When Sc3RuPt2 [P-3m1, No. 164] is calculated with PBEsol, the atomic volume is 16.7 Å³/atom.

When silver orthosilicate [P42/n, No. 86] is calculated with r2SCAN, the atomic volume is 14.5 Å³/atom. Experimentally, Ag4SiO4 (P42/n) has a volume of 14.75 Å³/atom (diffraction).

When 2H-tungsten diselenide is calculated with r2SCAN+D3(BJ), the atomic volume is 20.5 Å³/atom. Measurements on WSe2 (P63/mmc) find a volume of 20.26 Å³/atom (diffraction).

When D8m pentavanadium trisilicide is calculated with PBEsol, the atomic volume is 12.7 Å³/atom. When V5Si3 (I4/mcm) is measured, the volume is 13.21 Å³/atom (diffraction).

When Hf6FeSn2 [P-62m, No. 189] is calculated with r2SCAN, the atomic volume is 20.6 Å³/atom.

We ran r2SCAN on magnesium metastannate [Cmcm, No. 63] and found that its atomic volume is 10.8 Å³/atom.

When TaAgS2 [P63/mmc] is calculated with r2SCAN, the atomic volume is 18.9 Å³/atom.

When Si2GeO6 [C2, No. 5] is calculated with r2SCAN, the atomic volume is 12.9 Å³/atom.

We ran PBEsol on MoSi2O6 [C2/c, No. 15] and found that its atomic volume is 11.3 Å³/atom.

We ran r2SCAN+rVV10 on ordered PbS0.5Se0.25Te0.25 [R-3m, No. 166] and found that its atomic volume is 28.7 Å³/atom.

When Bi2O2S [Pnnm] is calculated with r2SCAN, the atomic volume is 18.1 Å³/atom.

When LiZr2N3 [P-3m1, No. 164] is calculated with PET-OMat-S (machine-learned potential), the atomic volume is 12.0 Å³/atom.

We ran Stillinger-Weber (force field) on Hg3TeSe2 [Pm, No. 6] and found that its atomic volume is 29.9 Å³/atom.

We ran r2SCAN+rVV10 on BaNiO2 [Cmcm] and found that its atomic volume is 15.4 Å³/atom. When BaNiO2 (Cmcm) is measured, the volume is 15.66 Å³/atom (diffraction).

We ran HISS on Mo2P3 [C2/m, No. 12] and found that its atomic volume is 15.1 Å³/atom.

When FePt2Ni2 [R3m] is calculated with PET-OMat-S (machine-learned potential), the atomic volume is 13.2 Å³/atom.

When ordered PbSnSe0.25S1.25Te0.5 [Fmm2, No. 42] is calculated with r2SCAN, the atomic volume is 28.6 Å³/atom.

When K2NiCl4 [I4/mmm] is calculated with r2SCAN, the atomic volume is 25.7 Å³/atom.

We ran MEAM (force field) on CaMg3 [P63/mmc, No. 194] and found that its atomic volume is 26.4 Å³/atom.

When CoCuSn2 [P-6m2, No. 187] is calculated with PET-OMat-S (machine-learned potential), the atomic volume is 18.2 Å³/atom.

We ran EAM (force field) on W3Pt [Pm-3n, No. 223] and found that its atomic volume is 16.6 Å³/atom.

We ran r2SCAN on KNa2H3Cl6 [C2/m, No. 12] and found that its atomic volume is 25.1 Å³/atom.

We ran r2SCAN+D3(BJ)-ATM on Te2As2S [P-1, No. 2] and found that its atomic volume is 28.6 Å³/atom.

We ran rigid-ion Morse (force field) on ordered Mg0.5Zn0.5O [Pmma, No. 51] and found that its atomic volume is 9.3 Å³/atom.